Q: What does GGA-PBEsol give for TiSi2C3 (space group P3m1, No. 156)?
A: The calculated E_gap is 1.22 eV.

Task: estimate the HSE result for Mo3Ge2Si4 (space group C222) (on the lattice of Ta3Ge2Si4).
Answer: calculated E_gap 0.42 eV

Q: What does r²SCAN give for TiSr2O4 (space group Pbam, No. 55) (on the lattice of Sr2HfO4)?
A: The calculated E_gap is 2.98 eV.
Experimentally, unstrained TiSr2O4 (K2MgF4-type layered perovskite, I4/mmm) has a band gap of 3.46 eV (powder, diffuse reflectance spectroscopy).

Task: estimate the PBE0+SOC result for In7P2As3Sb2 (space group R3m, No. 160) (-0.75% uniaxial strain along [1-100]).
Answer: calculated E_gap 0.23 eV

Q: What does r2SCAN+SOC give for TaNi (space group P4/nmm) (+0.75% biaxial strain in the (001) plane)?
A: The calculated E_gap is 0.00 eV.

Task: estimate the HSE result for VHfSi2O7 (space group C2, No. 5) (at 1.5 GPa).
Answer: calculated E_gap 3.35 eV

Q: What does r2SCAN+D3(BJ)+SOC give for Nb2SrBa3O9 (space group P-3m1, No. 164) (-4.5% biaxial strain in the (10-10) plane)?
A: The calculated E_gap is 3.29 eV.

Task: estimate the r²SCAN result for In2Sr2O5 (space group P4/mmm, No. 123).
Answer: calculated E_gap 0.77 eV

Task: estimate the HSE result for A15 V3Ge (space group Pm-3n, No. 223) (-1% uniaxial strain along [001]).
Answer: calculated E_gap 0.00 eV
When unstrained V3Ge (A15, Pm-3n) is measured, the band gap is 0 eV (a metal, no gap).

Task: estimate the optB88-vdW result for CuBC4N4 (space group P-43m, No. 215) (-4.5% uniaxial strain along [001], other dimensions held).
Answer: calculated E_gap 3.37 eV

Q: What does HSE06+D3(BJ) give for SnGe3S2Se6 (space group Pm, No. 6)?
A: The calculated E_gap is 0.38 eV.

Q: What does r²SCAN give for BiAg3S4 (space group I-42m, No. 121) (on the lattice of Ag3BiSe4)?
A: The calculated E_gap is 0.00 eV.